Calculations on BiCoGaO₆ (No. 150) with r2SCAN+U+rVV10 yield a heat of formation of -1.21 eV atom⁻¹.
With r2SCAN+rVV10, we obtain for NiAs-type VTe (P63/mmc) an atomic volume of 22.7 A^3/atom. As measured, it has a volume of 20.61 Å³/atom (diffraction).
With DFT-r2SCAN, we obtain for the (11-20) surface of BeS (P63mc) a valence band maximum below the vacuum level of 6.84 eV.
With DFT-r2SCAN, we obtain for BaPdO2 (R-3) a heat of formation of -1.69 eV atom⁻¹.
With DFT-r2SCAN, we obtain for YIn₃N₄ (No. 36) a total magnetic moment per atom of 0.00 μB per atom.
Calculations on the (2 2 1) FeRu surface (No. 221) with DFT-r2SCAN yield a WF of 4.40 eV.
With DFT-HSE06, we obtain for AlAsO4 (Cmmm) a computed energy band gap of 3.62 eV.
With DFT-r2SCAN, we obtain for BaZrNbSe₅ (No. 1) a ρ of 5.39 g cm⁻³, an E_hull (compound itself excluded from the hull) of 110 meV atom⁻¹, an E_coh per atom of 4.83 eV atom⁻¹ and an electronic density of states at the Fermi level N(EF) of 0.35 per eV per atom.
With DFT-r2SCAN, we obtain for Heusler Co₂HfAl a site magnetic moment (max.) of 1.17 Bohr magnetons, a saturation magnetic polarisation Js of 0.00 T, a magnitude of the spin polarization at the Fermi level of 0.00 % and an energy gain of the FM state over the most stable alternative spin configuration of -37 meV per magnetic atom. In the lab, Co2HfAl (Fm-3m) shows a saturation moment per atom of 0.205 μB.
With DFT-r2SCAN, we obtain for RbNbO₃ (rubidium niobate) (No. 167) a compression modulus of 74 GPa.
Calculations on Co₂Zn (No. 164) with r2SCAN+rVV10 yield an energy gain of the FM state over the most stable alternative spin configuration of -10 meV per magnetic atom.
With DFT-r2SCAN, we obtain for Hf3Si5 (Cmcm) a heat of formation of -0.63 eV atom⁻¹.
With r2SCAN+U+rVV10, we obtain for BiNi₂AlO₆ (No. 62) a ρ of 6.69 g cm⁻³ and an E_hull (compound itself excluded from the hull) of 69 meV atom⁻¹.
With DFT-r2SCAN, we obtain for the (111) surface of NaBa2BrO6 (Fm-3m) a valence band maximum below the vacuum level of 3.78 eV.
With DFT-r2SCAN, we obtain for MoGa₂Si (No. 15) an atomic volume of 17.9 A^3/atom.
With DFT-r2SCAN, we obtain for Zr₃CoZn (No. 99) (spin polarization neglected) a heat of formation of -0.18 eV atom⁻¹.